DFT (PBEsol) gives Ni2LaP2 (space group I4/mmm) (at 5 GPa) a ρ(300 K) of 20 μΩ·cm. Experimentally, Ni2LaP2 (I4/mmm) at ambient pressure has a resistivity of 152 μΩ cm (polycrystal, 300 K, four-probe ac).
HISS gives Al3InNi4 (space group P4/mmm) a mean density of states in a window of roughly ±0.2 eV centred on EF of 0.259 states/eV per atom.
BEEF-vdW gives Pd2LaSrAs2 (space group C2/m) a mean density of states in a window of roughly ±0.4 eV centred on EF of 0.391 states/eV per atom.
HSE06 hybrid DFT predicts that CV2 (space group P-3m1) (uniaxial strain ε = +3% along [0001]) has an atomic volume of 11 Å³/atom. As measured, unstrained CV2 (Pbcn) has a volume of 10.99 Å³/atom (diffraction).